r²SCAN predicts that monoclinic AsCaPZn$_{2}$ (space group P2$_{1}$/m, #11) has a volume per atom of 20 Å³/atom.

r2SCAN+rVV10 predicts that triclinic Br$_{3}$ClLi$_{2}$O$_{4}$ (space group P1, #1) (remark: without LO-TO splitting) has a top zone-centre optical mode of 870 cm^-1.

GGA-PBEsol gives fluorite protactinium(IV) oxide a ξ$_{0}$ (clean limit) of 1147 nm, a λ$_{ep}$⟨(ħω)²⟩ of 560 meV², a London magnetic penetration depth of the defect-free crystal of 71 nm and an electron-phonon-coupling-weighted log-average phonon energy of 32.9 meV.

r²SCAN gives orthorhombic Ba$_{2}$Ge (space group Pnma, #62) a volume per atom of 39 Å³/atom. Experimentally, it has a volume of 38.42 Å³/atom (diffraction).

r²SCAN predicts that monoclinic BiS$_{4}$SbTl$_{2}$ (space group Cm, #8) has a mass density of 6.59 g/cm^3 and a cohesion energy of 3.04 eV/atom.

anisotropic Eliashberg theory in PBEsol predicts that α-Ta2C (space group P-3m1) has a superconducting critical temperature T$_{c}$ (anisotropic Migdal–Eliashberg) of 0.0 K. Measurements on Ta2C (P-3m1) find a superconducting temperature of 3.26 K.

r2SCAN+rVV10 gives tetragonal zinc carbodiimide (space group I-42d, #122) an enthalpy of formation of -0.2 eV/atom.

r²SCAN predicts that orthorhombic BaRh (space group Cmcm, #63) has a volume per atom of 30 Å³/atom.

HSE06 gives tetragonal cesium tetrahydroborate (space group P4$_{2}$/nmc, #137) a calculated minimum direct band gap of 6.90 eV.

r2SCAN+rVV10 gives ZnAlSbSe (space group Pmn21) a minimum directional electron effective mass of 0.13 m_0, a largest principal value of the conduction-band effective mass tensor of 0.16 m_0, an electron effective mass for density of states calculations of 0.14 m_0, a vertical energy gap from the conduction band edge to the next band up of 0.40 eV, a smallest vertical gap to the next band up among states near the conduction band edge of 0.32 eV and a minimum eigenvalue of the hole effective-mass tensor of 0.13 m_0.

r2SCAN+rVV10 predicts that triclinic B$_{2}$Be$_{2}$O$_{6}$Zn (space group P-1, #2) has an enthalpy of formation of -2.6 eV/atom.

r2SCAN, static, by perturbation theory gives orthorhombic BBe$_{2}$CaN$_{3}$ (space group Amm2, #38) a static powder d$_{eff}$ of 9.38 pm/V and a maximum co-polarised NLO coefficient d in the static limit of 14.43 pm/V.

r²SCAN predicts that cubic Cu$_{4}$MgSc (space group F-43m, #216) has a volume-normalized absorption cross-section of a small spherical particle in water, averaged over λ = 700–1350 nm of 3.7 μm² per μm³ and a volume-normalized absorption cross-section of a small spherical particle in water, averaged over λ = 400–700 nm of 18.7 μm² per μm³.

GGA-PBEsol predicts that PbLaLuS4 (space group Pnma) has a mass density of 6.45 g/cm^3.

r²SCAN gives Sc2NH (space group P3m1) an enthalpy of formation of -1.3 eV/atom.

r2SCAN+rVV10 gives trigonal C$_{2}$Cl$_{4}$Hf$_{3}$Ti (space group P3m1, #156) a hyperbolic bandwidth of 1.05 eV, a C* of 27, a lightness L* of 66, a color coordinate a* of 12, a CIELAB yellow-blue coordinate b* of 24 and a minimum plasma energy over polarizations of 0.15 eV.